r²SCAN run on CuVO₂ (No. 12) finished: cell volume per atom = 11 Å^3/atom
r²SCAN+D3 run on LaOBr (No. 129) finished: cell volume per atom = 21 Å^3/atom [lab value: volume 21.31 Å³/atom (diffraction)]
r²SCAN+U run on Cs₂NiPdF₆ (No. 123) finished: cell volume per atom = 16 Å^3/atom
r²SCAN+rVV10 run on RbTlSe₂ (No. 140) finished: cell volume per atom = 30 Å^3/atom
r²SCAN run on Li₂RhPd₄Al₃ (No. 166), no spin finished: cell volume per atom = 13 Å^3/atom
r²SCAN+rVV10 run on SrI2·H2O (Pnma) finished: cell volume per atom = 22 Å^3/atom
r²SCAN+rVV10 run on hexagonal ZnIn₂S₄ (No. 164) finished: cell volume per atom = 23 Å^3/atom [lab value: volume 22.63 Å³/atom (diffraction)]
HSE run on MnF3 (C2/m) finished: cell volume per atom = 14 Å^3/atom [lab value: MnF3 (C2/c): volume 12.55 Å³/atom (diffraction)]
r²SCAN run on K2NiF4-type Sr₂ZrO₄ finished: cell volume per atom = 15 Å^3/atom
r²SCANh run on SrCu₂O₂ (No. 141) finished: cell volume per atom = 15 Å^3/atom
r²SCAN+rVV10 run on Sn₃O₄ (No. 14) finished: cell volume per atom = 16 Å^3/atom
r²SCAN run on KYCu₂As₂ (No. 164) finished: cell volume per atom = 22 Å^3/atom